Computed values

Calculations on rhombohedral GeCl$_{3}$ (R-3) with r2SCAN, of the electrons alone yield an index of refraction of 1.650 and a birefringence Δn of 0.012.
With r²SCAN, we obtain for tetragonal Pd$_{5}$InGe (I4mm) a heat of formation of -0.48 eV atom⁻¹.
With r2SCAN+U, we obtain for PbSb2O6-type manganese(II) antimonate a highest magnetic moment on any atom of 4.37 μ_B, a μ$_{0M}$ of 0.00 T and an energy of the lowest non-ferromagnetic order relative to the ferromagnetic state of -4 meV per magnetic atom. When it is measured, the saturation moment per atom is 0.5444 μB (powder, in a saturating field, 2.4 K, pulsed-field magnetisation up to 25 T). When MnSb2O6 (P321) is measured, the ordered moment is 4.12 μB (for Mn, 6 K, neutron powder diffraction).
With r²SCAN, we obtain for cubic K$_{3}$TlF$_{4}$ (Pm-3m) a heat of formation of -2.65 eV atom⁻¹.
Calculations on RbKTeSe2 (P21/c) with r²SCAN yield a volume per atom of 34.4 Å³ per atom.
Calculations on rhombohedral LiB$_{2}$O$_{3}$F (R3) with r²SCAN yield a heat of formation of -2.72 eV atom⁻¹.
Calculations on cubic BaPb$_{3}$ (Pm-3m) with GGA-PBE yield a volume per atom of 34.0 Å³ per atom.
Calculations on trigonal SbPoI (P3m1) with HSE06 with spin-orbit coupling yield a HSE06 Rashba coefficient α$_{R}$ at the VBM of 4.08 eV Å, an overall single-axis fraction of the CBM spin texture (HSE06) of 50 %, a direct–fundamental bandgap difference ΔE$_{g}$ in HSE06 with SOC of 0.04 eV, an overall weight of one spin axis in the VB-edge spin texture with the HSE06 hybrid functional of 50 % and a valence-band-edge valley splitting calculated with HSE06 of 0.000 meV.
With r²SCAN, we obtain for orthorhombic ZnPt(CN)$_{4}$ (zinc platinocyanide) (Cccm) a volume per atom of 18.1 Å³ per atom.
Calculations on Sb2OF4 (Imm2) with r2SCAN+D3 yield a volumetric mass density of 3.93 g cm⁻³ and an E$_{hull}$ (compound itself excluded from the hull) of 83 meV/atom.
Calculations on rhombohedral K$_{2}$Sn$_{2}$O$_{3}$ (R32) with PBEsol, of the electrons alone, at long wavelengths yield an index of refraction of 2.282 and a birefringence Δn of 0.236.
Calculations on KSbSe2 (C2/c) with r2SCAN+rVV10 yield an electron effective mass of 0.50 mₑ.
With r2SCAN+rVV10, we obtain for orthorhombic InSeCl (indium selenochloride) (Pmn2$_{1}$) a heat of formation of -0.98 eV atom⁻¹.
With r2SCAN, from the optical spectrum, we obtain for cubic ScRu$_{3}$C (Pm-3m) an ω$_{p}$,intra of 4.36 eV.
With optB86b-vdW, we obtain for orthorhombic BaPtTe$_{2}$ (Cmcm) a volumetric mass density of 7.39 g cm⁻³ and an electronic DOS g(E$_{F}$) of 0.214 per eV per atom.
With r2SCAN+rVV10, we obtain for tetragonal HfTaSe (P4/nmm) a volumetric mass density of 12.21 g cm⁻³, an E$_{hull}$ (compound itself excluded from the hull) of 44 meV/atom, an E$_{coh}$ of 6.78 eV atom⁻¹ and an electronic DOS g(E$_{F}$) of 0.62 per eV per atom.
Calculations on orthorhombic AgScS$_{2}$ (Pnma) with r2SCAN with independent particles and HSE06's gap, at long wavelengths yield a long-wavelength birefringence in the independent-particle approximation of 0.086 and an index of refraction n(λ → ∞) at the independent-particle level of 2.69.
Calculations on LuAlF6 (R-3) with G₀W₀@r2SCAN, before the exciton yield a calculated E$_{g}$ (G0W0, no excitonic correction) of 12.26 eV.
Calculations on monoclinic Y$_{2}$Nb$_{3}$Ge$_{4}$ (P2$_{1}$/c) with r²SCAN yield a volume per atom of 18.9 Å³ per atom.
Calculations on monoclinic Li$_{6}$NiZn$_{2}$Si$_{3}$ (Cc) with r²SCAN yield a volume per atom of 12.7 Å³ per atom.
With r²SCAN, we obtain for tetragonal yttrium disilicide a magnetization M of 0.00 μ_B/atom.
With GGA-PBEsol, we obtain for cubic Ti$_{2}$MoAl (Fm-3m) a magnetization M of 0.00 μ_B/atom.
With GGA-PBEsol, we obtain for orthorhombic ordered Ga$_{0.2}$Al$_{0.8}$ (Cmcm) a thermal pressure coefficient at 300 K (PBEsol) of 5.07 MPa/K.
With PBEsol against the same mixture, we obtain for Th5SbTe4 (I4/m) (compare: mixture) a PBEsol decomposition energy ΔE$_{decomp}$ (compound minus competing-phase mixture) of 85 meV/atom.